Calculated properties

1. ScGaN2 (space group R-3m), neutral Ga vacancy, under +1% of biaxial strain in the (0001) plane ({111} on the underlying cubic axes), 28-atom cell: HSEsol calculated largest gap near EF 2.176 eV, calculated HOMO-LUMO energy gap ΔEHL 0.000 eV, maximum spin magnetic moment on a single atom 0.297 Bohr magnetons
2. BiSb5Se3Te6 (space group Cm): HSE06 calculated largest gap near EF 0.427 eV, calculated HOMO-LUMO energy gap ΔEHL 0.427 eV
3. ZrO2 (zirconium oxide) (space group P42/nmc), Zr(i) (q = 0), cell size N_atoms = 24: HSE06@PBE calculated largest gap near EF 3.208 eV, calculated HOMO-LUMO energy gap ΔEHL 1.615 eV; vs experiment: undoped ZrO2 (tetragonal, P42/nmc): band gap = 5.8 eV
4. ordered Ge0.8Si0.2 (space group P-1), Si(Ge) (q = 0) (site 4 of 4), cell size N_atoms = 30: B3LYP calculated largest gap near EF 1.403 eV, calculated HOMO-LUMO energy gap ΔEHL 1.403 eV; vs experiment: undoped Ge0.8Si0.2 (diamond, random alloy, Fd-3m): band gap = 0.85 eV (300 K)
5. NaNO3 (space group C2/c): HSE06@PBE calculated largest gap near EF 5.196 eV, calculated HOMO-LUMO energy gap ΔEHL 5.196 eV
6. Na6AuCuO4 (sodium gold copper oxide) (space group Cmmm), Vac(Na) (q = 0) (site 2 of 4), cell size N_atoms = 48: PBE calculated largest gap near EF 1.577 eV, calculated HOMO-LUMO energy gap ΔEHL 0.000 eV
7. ordered Sn0.5Ge0.5S0.5Se1.5, isolated sheet: HSE06 calculated largest gap near EF 0.961 eV, calculated HOMO-LUMO energy gap ΔEHL 0.961 eV
8. ordered ScGa0.5Al0.5O3 (space group R3), Vac(Sc) (q = 0) (site 1 of 2), cell size N_atoms = 40: LDA calculated largest gap near EF 4.262 eV, calculated HOMO-LUMO energy gap ΔEHL 0.000 eV
9. h-WO3 (space group P6/mmm), Nb(W), Nb doping level: 16.7%: PBEsol calculated largest gap near EF 0.628 eV, calculated HOMO-LUMO energy gap ΔEHL 0.000 eV; vs experiment: WO3 (P6/mmm): band gap = 2.81 eV (nanostructure, UV-vis diffuse reflectance)
10. PdPtSe2S2 (space group P-1): r²SCAN+rVV10 calculated largest gap near EF 0.454 eV, calculated HOMO-LUMO energy gap ΔEHL 0.454 eV
11. Hg3Zn2SeTe4 (space group Cm), neutral Te vacancy (site 4 of 4), 30-atom cell: HSE06+D3(BJ) calculated largest gap near EF 0.594 eV, calculated HOMO-LUMO energy gap ΔEHL 0.594 eV
12. ordered W0.5Mo0.5SeTe (space group P-6m2), with -0.75% equibiaxial strain parallel to (0001) in the ordered crystal's frame: vdW-DF calculated largest gap near EF 0.493 eV, calculated HOMO-LUMO energy gap ΔEHL 0.493 eV
13. BiSb3Se2Te4, isolated sheet: PBE+D3 calculated largest gap near EF 0.708 eV, calculated HOMO-LUMO energy gap ΔEHL 0.708 eV
14. TiSiC2 (space group P3m1), under +2% of biaxial strain in the (0001) plane (on the ordered crystal's own axes): PBE0 calculated largest gap near EF 2.723 eV, calculated HOMO-LUMO energy gap ΔEHL 2.723 eV
15. InGaAlN3 (indium gallium aluminum nitride) (space group P3m1), Vac(In) (q = 0) (site 2 of 2), cell size N_atoms = 36: PBEsol (remark: doubtful: the moment doesn't fit the electron count, so bands are partly filled on this k-mesh) calculated largest gap near EF 0.250 eV, calculated HOMO-LUMO energy gap ΔEHL 0.000 eV
16. CdPtF6 (space group R-3), neutral Cd vacancy, 32-atom cell: HSE06 calculated largest gap near EF 2.774 eV, calculated HOMO-LUMO energy gap ΔEHL 0.000 eV, total spin magnetic moment of the cell 2 Bohr magnetons, maximum spin magnetic moment on a single atom 0.257 Bohr magnetons
17. ordered ScAuSn0.5Ge0.5 (space group P-4m2), Zr(Sc) (site 2 of 2), on 1 of 8 sublattice sites: r2SCAN calculated largest gap near EF 0.353 eV, calculated HOMO-LUMO energy gap ΔEHL 0.000 eV
18. ordered Sn0.5Ge2Si0.5N4 (space group C2/m): LDA calculated largest gap near EF 1.454 eV, calculated HOMO-LUMO energy gap ΔEHL 1.454 eV
19. WSSe (space group P-6m2): HSE06@PBE calculated largest gap near EF 1.171 eV, calculated HOMO-LUMO energy gap ΔEHL 1.171 eV; vs experiment: WSSe (P3m1): optical gap = 1.89 eV (film, 1 layer, 4 K, reflectance contrast and photoluminescence)
20. In4GaAlP6 (indium gallium aluminum phosphide) (space group P1), Pb(In) (site 1 of 4), on 1 of 16 sublattice sites: PBEsol calculated largest gap near EF 0.613 eV, calculated HOMO-LUMO energy gap ΔEHL 0.000 eV
21. ordered Sn0.5Ge0.5S0.25Se0.75 (space group Pm): HSE06 calculated largest gap near EF 1.338 eV, calculated HOMO-LUMO energy gap ΔEHL 1.338 eV
22. M'-YTaO4 (space group P2/c), Lu substituting for Y, 1 in 4: PBE calculated largest gap near EF 4.179 eV, calculated HOMO-LUMO energy gap ΔEHL 4.179 eV; vs experiment: YTaO4 (P2/c): optical gap = 5.1 eV (at an unstated temperature, from absorption and luminescence, on a powder)
23. ordered Hf0.75Zr0.25O2 (space group Amm2), Vac(O) (q = 0) (site 1 of 6), cell size N_atoms = 24: PBE calculated largest gap near EF 2.889 eV, calculated HOMO-LUMO energy gap ΔEHL 1.286 eV
24. ordered KCl0.6Br0.4 (space group C2/m), K(i) (q = 0), cell size N_atoms = 30: r2SCAN calculated largest gap near EF 5.021 eV, calculated HOMO-LUMO energy gap ΔEHL 0.000 eV
25. NbSeSBr2 (space group C2/m), As(S), on 1 of 6 sublattice sites: HSE06@PBE (remark: doubtful) calculated largest gap near EF 0.980 eV
26. ordered Ga0.2Al0.8P0.2As0.8 (space group R3m): r²SCAN+D3(BJ) calculated largest gap near EF 1.652 eV, calculated HOMO-LUMO energy gap ΔEHL 1.652 eV
27. ordered ZnSe0.5S0.5 (space group P-4m2), As(S), on 1 of 8 sublattice sites: r2SCAN calculated largest gap near EF 1.840 eV, calculated HOMO-LUMO energy gap ΔEHL 0.000 eV
28. LaAgTa2O7 (lanthanum silver tantalum oxide) (space group I-4m2): HSE06 calculated largest gap near EF 2.720 eV, calculated HOMO-LUMO energy gap ΔEHL 2.720 eV
29. Na2MgSe2 (sodium magnesium selenide) (space group Ibam), P(Se), on 1 of 12 sublattice sites: HSE06@PBE calculated largest gap near EF 1.315 eV, calculated HOMO-LUMO energy gap ΔEHL 1.164 eV, total spin magnetic moment of the cell 1 Bohr magnetons, maximum spin magnetic moment on a single atom 0.251 Bohr magnetons
30. Ga5PAs4 (space group Cm), neutral Ga vacancy (site 2 of 5), 30-atom cell: LDA calculated largest gap near EF 0.238 eV, calculated HOMO-LUMO energy gap ΔEHL 0.000 eV; vs experiment: undoped Ga5PAs4 (alloy, F-43m): band gap = 1.62 eV (300 K)
31. ordered Mg0.75Zn0.25O (space group R-3m), Vac(Zn) (q = 0), cell size N_atoms = 32: HSE06+D3(BJ) calculated largest gap near EF 4.546 eV, calculated HOMO-LUMO energy gap ΔEHL 0.000 eV, total spin magnetic moment of the cell 2 Bohr magnetons, maximum spin magnetic moment on a single atom 0.253 Bohr magnetons
32. ordered MoSeTe0.25S0.75 (space group Cm), Se(S) (q = 0) (site 3 of 3), cell size N_atoms = 24: PBE0@PBE calculated largest gap near EF 1.699 eV, calculated HOMO-LUMO energy gap ΔEHL 1.699 eV